Calculated properties

With DD-r2SCANH, we obtain for mercurous iodide (HgI) in No. 139 a calculated VBM–CBM gap of 2.7 eV. In the lab, it shows a band gap of 2.37 eV (at 300 K, by optical absorption, on a single crystal).
With r2SCAN+SOC, we obtain for In3As2Sb in Immm a calculated VBM–CBM gap of 0.0 eV.
With r²SCAN, we obtain for AgInOS in No. 14 (on the lattice of AgGaOS) a calculated VBM–CBM gap of 0.6 eV.
Calculations on TiSeTe in No. 11 with HSE03 yield a calculated VBM–CBM gap of 0.0 eV.
Calculations on carbon ditelluride (CTe2) in No. 62 with HSE06+D3 yield a calculated VBM–CBM gap of 1.6 eV.
Calculations on CH7Ga3O in No. 2 with MGGAC yield a calculated VBM–CBM gap of 3.3 eV.
With r²SCAN, we obtain for ScAuGa in No. 189 a calculated VBM–CBM gap of 0.0 eV.
With mBJ, we obtain for Cd2GeSiN4 in I-42m (-1.5% biaxial strain in the (001) plane) a calculated VBM–CBM gap of 1.5 eV.
Calculations on Ba2HfO4 in No. 139 (+1% biaxial strain in the (110) plane) with HSE06@PBE yield a calculated VBM–CBM gap of 5.0 eV.
Calculations on CaLaGdCu6 in No. 194 with HISS yield a calculated VBM–CBM gap of 0.0 eV.
With HSE06, we obtain for LaB4C4 in No. 187 (+1.2% biaxial strain in the (0001) plane) a calculated VBM–CBM gap of 0.0 eV.
With HSE12s, we obtain for calcium nitride fluoride (Ca2NF) in No. 227 a calculated VBM–CBM gap of 2.9 eV.
With AM05, we obtain for Nb2CrAg in P4/mmm a calculated VBM–CBM gap of 0.0 eV.
With rMS-RPBEl, we obtain for PdCu4Ag in F-43m a calculated VBM–CBM gap of 0.0 eV.
Calculations on Ti4PdCu in P4/mmm (on the lattice of Zr4PdCu) with BLYP yield a calculated VBM–CBM gap of 0.0 eV.
Calculations on gallium antimonide (GaSb) in No. 205 with WC yield a calculated VBM–CBM gap of 0.0 eV. Experiment gives GaSb (F-43m) a band gap of 0.8 eV (80 K, optical absorption edge).
Calculations on Sn3Ge2 in No. 44 (-1% uniaxial strain along [001]) with r²SCAN yield a calculated VBM–CBM gap of 0.0 eV.
With r²SCAN, we obtain for Pt2Ge3 in No. 194 (on the lattice of Pt2Si3) a calculated VBM–CBM gap of 0.0 eV.
With LDA, we obtain for CdHgSTe in P3m1 (+1.5% biaxial strain in the (11-20) plane) a calculated VBM–CBM gap of 0.0 eV.
With HSE06, we obtain for GeSb in R3m a calculated VBM–CBM gap of 0.0 eV.
Calculations on Ga6NP4As in P3m1 (at 7.5 GPa) with GGA-PBEsol yield a calculated VBM–CBM gap of 0.0 eV.
Calculations on KBaBi in No. 189 with HSE06 yield a calculated VBM–CBM gap of 0.8 eV.
Calculations on YSbO4 in No. 141 with DD-r2SCANH yield a calculated VBM–CBM gap of 5.4 eV.
With rVV10, we obtain for C17H15NO4 in P1 (remark: doubtful: the cell isn't fully relaxed) a calculated VBM–CBM gap of 2.2 eV.